rev-vdW-DF2 gives HfTiSe2Te2 [P-3m1] a volume of 26.1 Å³/atom. r2SCAN gives Sn3Si3N8 [R-3m] a volume of 10.6 Å³/atom. PBEsol gives Y6Pt3AlGa2 [C2] a volume of 22.3 Å³/atom. MACE-MPA-0+D3(BJ) (machine-learned potential) predicts that ScAlN2 [P4/mmm] (at 8 GPa) has a volume of 9.7 Å³/atom. PET-OMAD-S (machine-learned potential) predicts that SnPbSi2O8 [C2/m] has a volume of 10.4 Å³/atom. PET-OMat-S (machine-learned potential) predicts that Al5PAs2Sb2 [Imm2] has a volume of 25.5 Å³/atom. PET-OMat-S (machine-learned potential) gives TaCo2Ga [Fm-3m] ((001) biaxial strain, ε = -2.4%) a volume of 13.1 Å³/atom. In the lab, unstrained TaCo2Ga (Fm-3m) shows a volume of 12.99 Å³/atom (diffraction). HSE06 gives BaSrRh4Ge2As2 [Amm2] a volume of 20.4 Å³/atom. r2SCAN+rVV10 predicts that CoGa [P213] has a volume of 12.1 Å³/atom. In experiments on CoGa (Pm-3m), the volume is 11.92 Å³/atom (diffraction). PBEsol predicts that Pd6CuNiZn4 [I4/mmm] has a volume of 13.4 Å³/atom. r2SCAN gives YSeO3F [P21/m] (+0.75% uniaxial strain along [100]) a volume of 16.8 Å³/atom. PET-OMat-S (machine-learned potential) predicts that CoCu2In2 [P3m1] (at 4 GPa) has a volume of 16.0 Å³/atom.